How well do first-principles methods describe BaZrF6 (P21/c)?

Volume. Calculations give 13.85 Å³/atom with r2SCAN+rVV10 and 14.19 Å³/atom with r2SCAN meta-GGA. Measurements give 14.20 Å³/atom (diffraction).